First-principles data

At the rev-vdW-DF2 level, a sheet of SnSSe (-1.2% biaxial strain in its plane) (remark: doubtful) shows an ionization energy of 6.06 eV. At the GGA-PBE level, Sr2OCl2 (space group Cmmm) (at 3 gigapascals) (remark: doubtful) shows a hole mass (harmonic mean over directions) of 2.046 m_e. According to MACE-MPA-0 (machine-learned potential), Sr2TiMoTe6 (space group P-3m1) (remark: doubtful: it relaxed to a cell whose proportions differ from the given one's by over 8%) has a lowest optical phonon at the zone centre (negative if imaginary) of -45.97 cm⁻¹. At the GGA-PBEsol level, LiAuF6 (space group R-3) (+1.6% (0001) biaxial strain, out-of-plane dimension fixed) (remark: without LO-TO splitting) shows a highest zone-center phonon frequency of 613 cm-1. At the rev-vdW-DF2 level, ScBSb2 (space group Pmma) shows a volume of 21.8 Å³/atom. According to WC, MnFeCo3Pt3 (space group P4mm) (same cell size and shape as MnFeCo3Ni3) has a density of states within about 0.2 eV of the Fermi level of 1.112 states/eV per atom, a spin polarisation near the Fermi level of 28.95 % and a largest spin moment on one atom of 2.748 μB. According to PBE+D3, Hg3STe2 (space group P3m1) (ε_[0001] = +1.5%, uniaxial) has an energy relative to the unstrained cell of 1.109 meV/atom and a uniaxial stress, positive in tension of 0.747 GPa. According to GGA-PBEsol, NaTi2CAs (space group P4mm) (ε_[100] = -1.2%, uniaxial) has an energy relative to the unstrained cell of 0.909 meV/atom and a uniaxial stress, positive in tension of -1.265 GPa. At the r²SCAN level, Ge3SiO8 (space group P2/m) shows a mean electron effective mass of 0.31 m_e. At the EAM (force field) level, Fe2Co3Ni3 (space group R-3m) shows an elastic constant C44 of 39.63 GPa. At the MACE-MPA-0 (machine-learned potential) level, KYHf2O6 (space group Amm2) shows a volume of 14.0 Å³/atom. At the rev-vdW-DF2 level, Hf4NbN5 (space group R-3m) shows a volume of 11.4 Å³/atom. At the PET-OMat-S (machine-learned potential) level, HgMg2Se3 (space group P-3m1) (same cell size and shape as PbMg2Se3) (remark: without LO-TO splitting) shows a highest zone-center phonon frequency of 265 cm-1. At the GGA-PBEsol level, CoAl5 (space group R-3c) shows a density of states within about 0.4 eV of the Fermi level of 0.563 states/eV per atom. At the r²SCAN level, TiWC (space group P3m1) (+1% (10-10) biaxial strain) shows a calculated band gap of 0.00 eV. At the LDA level, ceria (CeO2) (space group Fm-3m) shows a hole mass (harmonic mean over directions) of 1.312 m_e, a shear modulus (Hill average) of 87.27 GPa, a Young's modulus (Hill average) of 229.4 GPa, an elastic constant C11 of 375.0 GPa and an elastic constant C12 of 121.5 GPa. In experiments on CeO2 (Fm-3m), the shear modulus is 82.7 GPa (cubic fluorite, ceramic, ultrasonic shear sound speed and XRD density), the Young's modulus is 215 GPa (polycrystal, nanoindentation), the C11 is 403 GPa (fluorite, single crystal, 298 K) and the C12 is 105 GPa (Brillouin scattering).